{"formula": "tetragonal lead titanate", "sg": "P4mm, no. 99", "xc": "PBE", "remark": "doubtful", "electron effective mass [electron masses]": 1.05}
{"formula": "Zr₄CN₃", "sg": "C2/m, no. 12", "xc": "optB86b-vdW", "formation energy [eV per atom]": -1.77}
{"formula": "Bi₂Se₂Te", "case": "sheet, double layer, interlayer rotation 180°, Se–Se eclipsed across the interface", "xc": "HSE06@PBE", "electron affinity [eV]": 4.55}
{"formula": "GeC", "case": "sheet, two layers, parallel, C over Ge", "xc": "GFN1-xTB (tight binding)", "calculated band gap [eV]": 2.26}
{"formula": "ordered In₀.₅Al₀.₅P₀.₂₅As₀.₇₅", "sg": "R3m, no. 160", "xc": "PBE", "density [g/cm³]": 4.365, "mean distance to the nearest neighbour [Å]": 2.511, "lattice constant a [Å]": 4.164, "lattice constant c [Å]": 40.99, "mean distance from Al to its 4 nearest neighbours [Å]": 2.499}
{"formula": "V₂TaTiC₄", "sg": "P2/c, no. 13", "case": "2/2 superlattice", "xc": "PBE", "mean distance from Ta to its 6 nearest neighbours [Å]": 2.186, "mean distance from Ti to its 6 nearest neighbours [Å]": 2.165}
{"formula": "IrPd", "sg": "Pmmm", "case": "3 + 3 superlattice", "xc": "PBE", "density of states within about 0.4 eV of the Fermi level [states/eV per atom]": 1.196}
{"formula": "Cd₂AsI", "case": "sheet, 2L, parallel, top-layer I over bottom-layer As", "xc": "rSCAN", "ionization energy [eV]": 4.40}
{"formula": "ordered In₀.₇₅Ga₀.₂₅Te₀.₂₅Se₀.₂₅S₀.₅", "sg": "P3m1, no. 156", "case": "3/3 superlattice", "xc": "HSE06@PBE", "calculated band gap [eV]": 0.66}
{"formula": "Co2GeSi", "sg": "Pmn21", "xc": "PBE", "formation energy [eV per atom]": -0.35}
{"formula": "PtS2", "case": "sheet, two layers, parallel, S over a deeper S", "xc": "LDA", "calculated band gap [eV]": 0.69}
{"formula": "cubic perovskite strontium titanate", "xc": "PBEsol", "volume [Å³ per atom]": 11.8, "experiment": "volume 11.91 Å³/atom (diffraction)"}
{"formula": "zinc-blende ZnO", "xc": "PET-MAD-S 1.6 (machine-learned potential)", "volume [Å³ per atom]": 11.8, "experiment": "ZnO (P63mc): volume 11.80 Å³/atom (diffraction)"}
{"formula": "ZrNbCN", "sg": "Pmmm, no. 47", "case": "3/3 superlattice", "xc": "PET-OMat-S (machine-learned potential)", "bulk modulus [GPa]": 252}
{"formula": "ordered HfW₀.₅Mo₀.₅Si₂", "sg": "Pmm2, no. 25", "xc": "r2SCAN", "density of states within about 0.4 eV of the Fermi level [states/eV per atom]": 0.422}
{"formula": "PbGePAs", "sg": "Cm, no. 8", "xc": "revPBE+D3(BJ)", "remark": "doubtful", "formation energy [eV per atom]": 0.06}
{"formula": "PtSSe", "case": "sheet, 2L, θ = 180°, Se atop Pt", "xc": "PBE+D3(BJ)", "remark": "doubtful", "ionization energy [eV]": 5.99}
{"formula": "tantalum diphosphide", "sg": "I4/mmm, no. 139", "xc": "r2SCAN", "density of states within about 0.4 eV of the Fermi level [states/eV per atom]": 0.363}
{"formula": "molybdenum ditelluride", "case": "sheet, double layer, interlayer rotation 180°, Te–Te eclipsed across the interface", "xc": "HSE06@PBE", "remark": "doubtful: the step to a band edge, which was taken from another method's bands, may not hold here", "calculated smallest direct gap [eV]": 1.751}
{"formula": "ordered Ga₀.₇₅Al₀.₂₅P₀.₅Sb₀.₅", "sg": "Cm, no. 8", "xc": "PW91", "remark": "doubtful: it includes the strain energy of another functional's geometry", "formation energy [eV per atom]": -0.24}
{"formula": "ordered Hf₀.₅Zr₀.₅Sn₀.₅Si₀.₅O₄", "sg": "Pmm2, no. 25", "case": "2/2 superlattice", "xc": "r2SCAN", "formation energy [eV per atom]": -3.01}
{"formula": "defect chalcopyrite mercury thiogallate", "xc": "PBE", "remark": "doubtful: it includes the strain energy of another functional's geometry", "formation energy [eV per atom]": -0.54}
{"formula": "ordered In₀.₅Ga₀.₅Se₀.₅Te₀.₅", "case": "sheet, 2L, θ = 180°, Se atop Te", "xc": "HSE06@PBE", "remark": "doubtful", "ionization energy [eV]": 4.95}
{"formula": "cubic lanthanum aluminate", "xc": "PBEsol", "lattice constant a [Å]": 3.774, "density [g/cm³]": 6.606, "mean distance to the nearest neighbour [Å]": 2.043, "mean distance from Al to its 6 nearest neighbours [Å]": 1.887, "experiment": "a = 3.792 Å (cubic, cubic cell); LaAlO3 (rhombohedral perovskite, R-3c): density 6.51 g/cm³"}